Q: What does CAM-B3LYP give for trigonal Sr3Ti2PbO9 (space group #164)?
A: The theoretical Eg^dir is 7.449 eV.

Task: estimate the HSE06 result for monoclinic Rb2CsKAg4S4 (space group #12) (-1% biaxial strain in the (100) plane).
Answer: theoretical Eg^dir 1.317 eV, strain energy 1.850 meV/atom and mean biaxial stress (tension positive) -1.085 GPa

Q: What does CAM-B3LYP give for monoclinic Ag3AlGa2O6 (space group #12) (on the lattice of Na3AlGa2O6)?
A: The theoretical Eg^dir is 5.729 eV.

Task: estimate the HLE17 result for orthorhombic InAl2P3 (space group #44) (at 2 GPa).
Answer: theoretical Eg^dir 2.580 eV

Q: What does HSE06 give for tetragonal GeS2 (space group #122) (+3% biaxial strain in the (001) plane, other dimensions held)?
A: The theoretical Eg^dir is 3.814 eV, the strain energy is 5.412 meV/atom and the mean biaxial stress (tension positive) is 1.101 GPa.

Task: estimate the HSE06 result for trigonal In2Ga3AlP6 (space group #156).
Answer: theoretical Eg^dir 1.650 eV

Q: What does PBEsol give for trigonal K3HCl2 (space group #164)?
A: The theoretical Eg^dir is 4.131 eV.

Task: estimate the DD-PBE0 result for tetragonal Al5PSb4 (space group #82) (-1.2% biaxial strain in the (001) plane).
Answer: theoretical Eg^dir 1.859 eV

Task: estimate the DSH result for tetragonal NaMg2AlS4 (space group #121).
Answer: theoretical Eg^dir 5.560 eV

Task: estimate the optB88-vdW result for trigonal SnGeSi4 (space group #156) (at 4 GPa) (remark: doubtful: the gap is so narrow that the bands may be crossed or inverted).
Answer: theoretical Eg^dir 0.398 eV

Q: What does GW (G₀W₀@HSE06) give for GaBP2 (space group P-4m2) (-0.8% uniaxial strain along [100])?
A: The theoretical Eg^dir is 1.675 eV.

Q: What does DD-r²SCANH give for CdZn3S4 (space group R3m)?
A: The theoretical Eg^dir is 3.253 eV.
As measured, Cd0.25Zn0.75S (alloy, P63mc) has a band gap of 3.2 eV (film, optical absorption).